Calculated properties

| compound | symmetry | theory | volume [Å³ per atom] | experiment |
|---|---|---|---|---|
| Li2In2SiS6 | Cc | GGA-PBE | 22.9 | volume 21.87 Å³/atom (296 K, diffraction) |